First-principles data

PET-OMat-S (machine-learned potential) predicts that rhombohedral ordered RuGe0.25Si0.75 in R3 has a volume of 13.6 Å³/atom.
revPBE predicts that cubic perovskite rubidium lead iodide has a volume of 54.7 Å³/atom.
rigid-ion Morse (force field) predicts that tetragonal Zn4GeSiO8 in I-4 has a volume of 11.7 Å³/atom.
spline MEAM (force field) gives Si in Ia-3 a transverse speed of sound in a polycrystal of 5.539 km/s and an elastic Debye temperature of 712.0 K. When it is measured, the Debye temperature is 517 K (polycrystal, calorimetric, low-temperature heat capacity). When Si (Fd-3m) is measured, the transverse speed of sound is 5.35 km/s (298 K, isotropic average from elastic moduli).
DFT (PBE) predicts that trigonal TiSi5C6 in P3m1 has a density of 3.295 g/cm³, a mean distance to the nearest neighbour of 1.908 Å, a lattice constant a of 3.124 Å, a lattice constant c of 15.52 Å and a mean distance from the Ti site to its 4 nearest neighbours of 2.011 Å.
r2SCAN meta-GGA gives a nanosheet of platinum ditelluride a hole mass (harmonic mean over directions) of 0.468 m_e and a mean in-plane Young's modulus of the sheet of 69.00 N/m.
DFT (PBEsol) predicts that M′-type neodymium tantalate has a shortest distance from Ta to its first shell of neighbours of 1.884 Å and a longest distance from Ta to its first shell of neighbours of 2.166 Å.
PET-OMat-S (machine-learned potential) gives rhombohedral MgPt2In3 in R3m a shear modulus (Hill average) of 20.01 GPa, a Young's modulus (Hill average) of 55.62 GPa, an elastic constant C11 of 111.9 GPa, an elastic constant C12 of 70.71 GPa, an elastic constant C13 of 70.15 GPa and an elastic constant C33 of 111.0 GPa.
DFT (PBE) predicts that wurtzite cadmium selenide in P63mc has a formation energy of -0.62 eV/atom. Experimentally, CdSe (P63mc) has a formation enthalpy of -142.3 kJ/mol, or -0.7374 eV/atom (α, 298.15 K, third law evaluation, transpiration vapour pressure).
PET-MAD-S 1.6 (machine-learned potential) predicts that monoclinic ordered NbW0.75Mo0.25 in Pm has a formation energy of -0.04 eV/atom.
RPBE predicts that wurtzite gallium phosphide (-0.5% biaxial strain in the (0001) plane) has a computed smallest direct gap of 1.450 eV. Experimentally, GaP (P63mc) has a band gap of 2.19 eV (nanostructure, film, 10 K, photoluminescence excitation).
DFT-LDA gives tetragonal RbPbI2Br in P4/mmm an electron effective mass of 0.17 m_e.
DFT (PBE) predicts that monoclinic ordered W0.5Mo0.5Si2 in C2/m (+1% biaxial strain in the (001) plane) has a density of states within about 0.2 eV of the Fermi level of 0.090 states/eV per atom.
DFT (PBEsol) predicts that monoclinic SbVSe2Te2 in P2/m (+1% biaxial strain in the (100) plane) has a density of states within about 0.4 eV of the Fermi level of 0.490 states/eV per atom, a largest spin moment on one atom of 1.099 μB and a mean in-plane stress, positive in tension of 0.875 GPa.
DFT (PBE) predicts that cubic iron indium sulfide in Fd-3m has a density of states within about 0.4 eV of the Fermi level of 0.371 states/eV per atom, a spin polarisation near the Fermi level of -98.44 % and a largest spin moment on one atom of 3.334 μB.
GW (G0W0@PBE) predicts that trigonal HgZn3S2Se2 in P3m1 has a computed band gap of 1.47 eV.